Computed values

- Zr3Ga5 (Pmmm): r2SCAN+SOC volume 18.0 Å³/atom
- Ba2GeSiN4 (I-4): DFT (PBEsol) volume 15.0 Å³/atom
- Au-Zn compound Au2Zn (C2/m, no. 12): DFT (PBEsol) volume 15.9 Å³/atom
- Zr-Pd-Al compound Zr2PdAl3 (R-3m, no. 166): PET-OMat-S (machine-learned potential) volume 17.5 Å³/atom
- Cu-Ag compound CuAg (I4_1/amd, no. 141): DFT (LDA) volume 13.6 Å³/atom
- lead selenide (PbSe) (R-3m, no. 166): PET-OMAD-S (machine-learned potential) volume 28.4 Å³/atom [measured: PbSe (Fm-3m): volume 28.67 Å³/atom (298 K, diffraction)]
- hafnium tantalum nickel silicide (HfTaNi4Si4) (Cmmm, no. 65), at p = 10 GPa: PET-OMAD-S (machine-learned potential) volume 12.3 Å³/atom
- Hf3BC3 (P4/mmm, no. 123): DFT (r2SCAN) volume 11.9 Å³/atom
- VTe2 (P63mc): r2SCAN+D3(BJ) volume 26.1 Å³/atom [measured: VTe2 (C2/m): volume 24.47 Å³/atom (diffraction)]
- copper silver chloride (Cu3AgCl4) (I-42m, no. 121), +0.8% (001) biaxial strain: DFT (PBEsol) volume 20.1 Å³/atom
- LuScO2S (P4mm, no. 99): DFT (PBEsol) volume 16.2 Å³/atom
- Sn2HfGeP4 (Cm): r2SCAN+D3(BJ) volume 25.7 Å³/atom